{"compound": "WMoS4", "space_group": "P-6m2", "system": "As substituting for S (next to 3 W), under -3% of biaxial strain in the (0001) plane, 6.25% As", "measured": "undoped WMoS4 (alloy, P63/mmc): band gap = 1.4 eV (photoluminescence at ambient conditions)", "method": "HSEsol", "calculated widest gap in the density of states around E_F [eV]": 1.068, "calculated highest occupied to lowest unoccupied eigenvalue gap [eV]": 0.000}
{"compound": "SnSSe", "space_group": "P-3m1, #164", "system": "with -0.8% equibiaxial strain parallel to (0001) in the ordered crystal's frame", "measured": "unstrained SnSSe (CdI2 type (C6), P-3m1): a = 3.723 Å", "method": "PBE+D3(BJ)", "lattice constant a [angstrom]": 3.725, "c-axis lattice parameter [angstrom]": 11.86}
{"compound": "LaSnPb2", "space_group": "P4/mmm, #123", "method": "PET-OMat-S (machine-learned potential)", "arithmetic mean of the Voigt and Reuss shear moduli [GPa]": 18.23, "VRH Young's modulus [GPa]": 48.39, "maximum phonon frequency at Γ (simulation cell) [cm^-1]": 114.1, "alloy formation enthalpy from the Pm-3m parent compounds LaPb3 and LaSn3 [meV/atom]": 8.297, "Voigt-Reuss-Hill Poisson ratio ν_VRH": 0.327, "longitudinal sound velocity v_l (polycrystalline) [km/s]": 2.758}
{"compound": "WSeTe", "system": "2D sheet", "method": "r²SCAN", "remark": "doubtful", "E_vac − E_VBM [eV]": 4.8}